Compound	Symmetry	System	experiment	Method	Remark	Result
tetragonal ordered Cd0.5Mg0.5S0.5Te0.5	I-4m2	2 GPa	-	v2-sregTM	-	calculated bandgap 0.00 eV
tetragonal Ag4Al3	I4mm	+2.4% biaxial strain parallel to (001)	-	AM05	-	mean density of states in a window of roughly ±0.2 eV centred on EF 0.410 states/eV per atom
tetragonal Co2Pt2Ni3Al7	P4/mmm	-1% biaxial strain parallel to (001)	-	HSE06 hybrid DFT	-	volume per atom 12.2 A^3/atom
HfTiCo2B6	C2/m	at 5 GPa	-	r2SCAN meta-GGA	-	mean density of states in a window of roughly ±0.4 eV centred on EF 0.223 states/eV per atom
Zr2V2PtSe10	P3m1	on the lattice of Zr2Sn2PtSe10	-	rev-vdW-DF2	-	calculated bandgap 0.00 eV
trigonal Al3CoNi	P3m1	-	-	DFT (PBEsol)	-	single-crystal elastic constant C33 303.5 GPa; single-crystal elastic constant C44 88.87 GPa; Hill-averaged Poisson ratio 0.249; longitudinal sound velocity vl (polycrystalline) 7.320 km/s; transverse acoustic velocity vT in polycrystalline form 4.231 km/s; Debye temperature from elastic constants 588.8 K
orthorhombic Ca3LaS4	Cmmm	-	-	r2SCAN meta-GGA	-	volume per atom 23.8 A^3/atom
hexagonal CaMgGe	P-62m	-	-	DFT (PBEsol)	-	modulus of rigidity (Hill average) 43.81 GPa; isotropic Young's modulus in the Voigt–Reuss–Hill (VRH) scheme 102.0 GPa; single-crystal elastic constant C11 106.0 GPa; single-crystal elastic constant C12 20.32 GPa; single-crystal elastic constant C13 24.79 GPa; single-crystal elastic constant C33 103.5 GPa
orthorhombic BaAuZn	Cmcm	-	-	PET-OMAD-S (machine-learned potential)	-	volume per atom 27.0 A^3/atom
rhombohedral NiAg2Mn2O6	R-3	-	-	HSE06 hybrid DFT	not the ground state	volume per atom 11.5 A^3/atom
cubic YB6 (yttrium hexaboride)	Pm-3m	-	-	SevenNet-l3i5 (machine-learned potential)	-	volume per atom 9.9 A^3/atom
trigonal LaSnSbO6	P-31c	-	-	HSE06 hybrid DFT	-	volume per atom 14.2 A^3/atom
triclinic ordered TaGaOBr0.5Cl3.5	P1	-	-	HSE06 hybrid DFT	-	calculated min. direct gap 2.499 eV
tetragonal Ba5P2OSe	P4/mmm	-	-	revTPSS	doubtful: it includes the strain energy of another functional's geometry	heat of formation -1.61 eV per atom
LaPd6Pb	P4/mmm	-	-	MACE-MPA-0 (machine-learned potential)	-	volume per atom 18.3 A^3/atom
tetragonal Co5Pd4	I4/mmm	-	-	WC	-	net spin moment 1.16 Bohr magnetons per atom
monoclinic HfSnS4	C2/m	-	-	rev-vdW-DF2	-	volume per atom 22.7 A^3/atom
tetragonal XeF4 (xenon(IV) fluoride)	I4/m	4 GPa	-	r²SCAN+D3(BJ)	without LO-TO splitting	ω_max(Γ) 542 cm⁻¹
monoclinic ordered Cd0.8Zn0.2Se0.6S0.2Te0.2	C2	C2 configuration, 50% heteroatomic pairs	-	r2SCAN meta-GGA	-	calculated bandgap 0.94 eV
magnesium metasilicate post-perovskite	Cmcm	-1% biaxial strain parallel to (001)	unstrained MgSiO3 (Pbca): volume = 10.40 Å³/atom (diffraction)	rigid-ion Morse (force field)	-	volume per atom 8.6 A^3/atom
Sr2ZrIrO6	C2/m	-	-	r2SCAN meta-GGA	-	density ρ 7.054 g/cm³; average distance from each atom to its closest neighbor 2.116 Å; length of lattice vector a 9.844 Å; lattice constant b 5.677 Å; lattice parameter c 5.738 Å; β angle of the conventional unit cell 125.5 °
Zr5Se6Te4	P-3m1	-	-	rVV10	-	compression modulus 32 GPa
SiO2	P6322	-0.8% uniaxial strain along [11-20]	unstrained SiO2 (P42/mnm): optical gap = 8.75 eV (single crystal, 290 K, optical absorption threshold)	DSH	-	calculated min. direct gap 10.63 eV; median energy of optical transitions 19.34 eV
tetragonal AgCd2InS4	I-42m	-	-	DFT (PBEsol)	-	compression modulus 62 GPa